First-principles data

RuRhPtAl<sub>3</sub> (Amm2) by GGA-PBEsol → cell volume per atom 13 A^3/atom
Co<sub>2</sub>LiGe (P4/mmm) by r²SCAN → cell volume per atom 11 A^3/atom [measured: Co2LiGe (Fm-3m): volume = 11.41 Å³/atom (diffraction)]
LaZnPO (P4/nmm) by PET-OMAD-S (machine-learned potential) → cell volume per atom 17 A^3/atom
TaWN (P4/nmm) by MACE-MPA-0 (machine-learned potential) → cell volume per atom 12 A^3/atom
Na<sub>3</sub>Ba<sub>2</sub>CaSb<sub>2</sub>Bi (Amm2) by HSE → cell volume per atom 34 A^3/atom
CaYCuTe<sub>3</sub> (P2<sub>1</sub>/m) by GGA-PBEsol → cell volume per atom 28 A^3/atom
Cu<sub>2</sub>CdO<sub>4</sub> (Fd-3m) by SevenNet-l3i5 (machine-learned potential) → cell volume per atom 12 A^3/atom
Fe<sub>6</sub>In<sub>2</sub>B (P-62m) by GGA-PBEsol → cell volume per atom 13 A^3/atom